Calculated properties

| formula | symmetry | system | experiment | method | remark | result |
|---|---|---|---|---|---|---|
| Z-phase NbCrN | - | - | a = 3.037, c = 7.391 Å (diffraction) | r2SCAN meta-GGA | - | lattice constant a 3.006 Å; unit cell dimension c 7.359 Å; density ρ 7.936 g/cm^3; ⟨dNN⟩ 2.080 Å; shortest Nb–neighbor distance in the first coordination shell 2.147 Å; longest Nb–neighbour distance in the first coordination sphere 2.326 Å |
| Y3Pt3Sn | Cmcm | - | - | DFT (PBEsol) | without LO-TO splitting | highest-frequency Γ mode without LO–TO splitting 182 1/cm |
| trigonal Cs6OSe2 | P-3m1, no. 164 | at p = 1 GPa | - | DFT-LDA | - | CBM effective mass 0.30 m_0 |
| triclinic V2MoS6 | P-1, no. 2 | - | - | HSE06 hybrid DFT | - | theoretical electronic band gap 0.0 eV |
| PdSn | P6/mmm | - | - | MACE-MPA-0 (machine-learned potential) | - | E_f -0.4 eV per atom |
| orthorhombic Ca2PdIrIn | Pmmn, no. 59 | ordering with Pmmn symmetry, 0% of pairs unlike | - | DFT (PBEsol) | doubtful: the average over energy may be far from the value at the Fermi level itself, and can even change the other way | mean density of states in a window of roughly ±0.4 eV centred on EF 0.478 states/eV per atom |
| PtZr2S3Se3 | R3 | on the lattice of HfZr2S3Se3 | - | r2SCAN+rVV10 | - | theoretical electronic band gap 1.2 eV |
| tetragonal Yb2Eu2Bi2O | I4/mmm, no. 139 | (001) plane strained biaxially by +4.5% | - | MACE-MPA-0 (machine-learned potential) | - | E_strain 37.40 meV atom⁻¹; ⟨σ∥⟩ (tension positive) 4.204 GPa |
| La2Cu4P3 | I-4m2 | - | - | r2SCAN meta-GGA | - | theoretical electronic band gap 0.0 eV |
| cubic WAl12 | Im-3, no. 204 | - | - | optB88-vdW | - | theoretical electronic band gap 0.0 eV |
| Cs2CaCd2Te4 | C2/m | - | - | r2SCAN meta-GGA | - | E_f -1.2 eV per atom |
| trigonal CdGeTeO6 | P-31c, no. 163 | - | - | DFT (PBEsol) | doubtful | harmonic mean of the directional hole effective masses 4.834 m_0 |
| orthorhombic Pd2InPb3 | Fmm2, no. 42 | - | - | PET-OMAD-S (machine-learned potential) | - | E_f -0.3 eV per atom |
| orthorhombic CaLa3Te4 | Cmmm, no. 65 | - | - | r2SCAN meta-GGA | - | mean density of states in a window of roughly ±0.2 eV centred on EF 0.571 states/eV per atom |
| rhombohedral HgCN2 | R-3m, no. 166 | - | - | r2SCAN meta-GGA | - | CBM effective mass 0.48 m_0 |
| trigonal PbMn2F6 | P-31m, no. 162 | - | - | DFT-LDA | - | largest on-site spin moment 4.408 μB; MCA energy (positive for easy-axis anisotropy) -0.032 meV atom⁻¹; K_MCA (> 0 for an easy axis) -0.336 MJ/m³; μ_orb of the most magnetic element 0.005 μB |